Computed values

According to rev-vdW-DF2, C in Fd-3m has an E − E(P63/mmc) of 41.44 meV per atom.
At the AM05 level, rhombohedral Hf3Ti4N7 in R-3m, No. 166 (at p = 8 GPa) shows an electronic density of states near the Fermi level (within about 0.4 eV) of 0.359 states/eV per atom.
At the MACE-MPA-0 (machine-learned potential) level, SrSnO3 in Cmcm (at 7.5 GPa) shows an enthalpy relative to the Pm-3m phase of -45.88 meV per atom.
According to GGA-PBEsol, rhombohedral ordered Sc0.5In0.5N in R-3m, No. 166 (biaxial ε∥ = -1.6%, (0001) plane) (remark: without LO-TO splitting) has a highest phonon wavenumber at q = 0 (without LO–TO splitting) of 600 cm-1.
According to PET-OMAD-S+D3(BJ) (machine-learned potential), W4SSe7 in Pm (+1% biaxial strain in the (001) plane) has an average volume per atom of 18.8 Å³ per atom.
According to GGA-PBEsol, CuZnPb2O6 in R3 has an average volume per atom of 12.2 Å³ per atom.
When GdAgGe (P-62m) is measured, a = 7.154, c = 4.237 Å (single crystal, single-crystal X-ray diffraction). At the GGA-PBEsol level, GdAgGe in P-62m shows a lattice constant a of 7.083 Å, a c of 4.212 Å, a volumetric mass density of 9.194 g/cm³, a mean nearest-neighbor separation of 2.797 Å, a shortest Ag–X distance (X in the first shell) of 2.711 Å and a longest Ag bond length in the first coordination shell of 3.327 Å.
At the GGA-PBE level, Nb3RuCN2 in I4mm shows a computed E_gap of 0.00 eV.